Task: estimate the GGA-PBEsol result for MgPtIn (I4mm, #107).
Answer: volume 17.7 Å³/atom

Task: estimate the PET-OMat-S (machine-learned potential) result for SrTaP$_2$O$_8$ (C2/m, #12).
Answer: volume 14.1 Å³/atom

Task: estimate the r2SCAN meta-GGA result for TaPt$_2$ (Cmcm, #63) (uniaxially strained by +0.75% along [100]).
Answer: volume 16.2 Å³/atom
Experiment gives unstrained TaPt2 (Cmcm) a volume of 15.90 Å³/atom (diffraction).

Task: estimate the GGA-PBEsol result for MgZnGeS4 (I-4).
Answer: volume 21.2 Å³/atom

Task: estimate the PET-OMat-S (machine-learned potential) result for B$_4$AsP$_3$ (P$\bar{4}$3m, #215).
Answer: volume 12.3 Å³/atom

Q: What does r2SCAN meta-GGA give for Cd$_2$Ga$_2$O$_5$ (R3m, #160)?
A: The volume is 12.5 Å³/atom.

Task: estimate the PET-MAD-S 1.6+D3(BJ) (machine-learned potential) result for PoSe$_2$ (P$\bar{1}$, #2).
Answer: volume 29.2 Å³/atom

Task: estimate the r2SCAN meta-GGA result for RuPt$_4$ (I4/m, #87).
Answer: volume 14.9 Å³/atom

Task: estimate the rSCAN result for Ba$_2$AlBiO$_6$ (Fm$\bar{3}$m, #225).
Answer: volume 13.4 Å³/atom

Task: estimate the HSE06+D3 result for dry ice (carbon dioxide) (remark: doubtful: two programs disagree under rVV10).
Answer: volume 15.1 Å³/atom
As measured, CO2 (Pa-3) has a volume of 14.82 Å³/atom (150 K, diffraction).

Task: estimate the r²SCAN+rVV10 result for ScTiCu$_4$Al$_2$ (P4/mmm, #123).
Answer: volume 13.8 Å³/atom

Q: What does SevenNet-l3i5 (machine-learned potential) give for ZrTaMn2 (Cmmm)?
A: The volume is 15.7 Å³/atom.

Q: What does HSE06 hybrid DFT give for CsKS (R$\bar{3}$m, #166)?
A: The volume is 39.9 Å³/atom.

Q: What does DFT-LDA give for ZrSnPt$_6$ (Fm$\bar{3}$m, #225)?
A: The volume is 15.7 Å³/atom.

Task: estimate the PET-MAD-S 1.6 (machine-learned potential) result for MgCdSi$_2$P$_4$ (I$\bar{4}$, #82).
Answer: volume 21.1 Å³/atom

Q: What does rev-vdW-DF2 give for Si$_2$C$_3$ (C2/m, #12)?
A: The volume is 10.0 Å³/atom.

Q: What does TM give for ZnInAsSe (R3m, #160) (-1% equibiaxial strain in (0001))?
A: The volume is 25.1 Å³/atom.

Q: What does AM05 give for La$_2$PtO$_2$ (I4/mmm, #139)?
A: The volume is 19.5 Å³/atom.

Q: What does rev-vdW-DF2 give for ZrTiNi$_2$Ge$_4$ (P4mm, #99)?
A: The volume is 15.5 Å³/atom.

Q: What does GGA-PBEsol give for NaAuP$_2$ (Cm, #8)?
A: The volume is 22.6 Å³/atom.

Q: What does r2SCAN meta-GGA give for RhPt$_5$ (C2/m, #12)?
A: The volume is 15.0 Å³/atom.

Task: estimate the HSE06+D3(BJ) result for Zn2SiGeSe6 (R3).
Answer: volume 20.7 Å³/atom

Task: estimate the GGA-PBEsol result for ScInAl2N4 (Cm).
Answer: volume 10.2 Å³/atom

Task: estimate the GGA-PBEsol result for L12 ZrPt$_3$ (Pm$\bar{3}$m, #221) (+0.75% equibiaxial strain in (001)).
Answer: volume 16.1 Å³/atom
As measured, unstrained ZrPt3 (Pm-3m) has a volume of 15.88 Å³/atom (diffraction).

Q: What does OFR2 give for Hf3Si2 (P4/mbm) (-3% biaxial strain in the (110) plane)?
A: The volume is 17.0 Å³/atom.

Q: What does r²SCAN+D3(BJ) give for TeBiI (P3m1, #156)?
A: The volume is 38.6 Å³/atom.

Q: What does SevenNet-l3i5 (machine-learned potential) give for TaGaSeCl$_4$ (C2, #5) (remark: doubtful: it relaxed to a cell whose proportions differ from the given one's by over 8%)?
A: The volume is 34.5 Å³/atom.

Task: estimate the SevenNet-0 (machine-learned potential) result for Sc$_6$CoIr$_3$Sn$_2$ (I4mm, #107).
Answer: volume 18.8 Å³/atom

Q: What does r2SCAN meta-GGA give for Cu$_3$Sn (P6$_3$/mmc, #194) (+3% equibiaxial strain in (11$\bar{2}$0))?
A: The volume is 14.4 Å³/atom.
Measurements on unstrained Cu3Sn (Cmcm) find a volume of 14.29 Å³/atom (293 K, diffraction).

Task: estimate the HSE06 hybrid DFT result for In3Al4P4As3 (R3m).
Answer: volume 23.7 Å³/atom

Q: What does GGA-PBEsol give for Mn$_4$Al$_3$Ge (P4/mmm, #123)?
A: The volume is 12.3 Å³/atom.

Task: estimate the r2SCAN meta-GGA result for Ti$_6$PtAu (Pm$\bar{3}$, #200).
Answer: volume 16.1 Å³/atom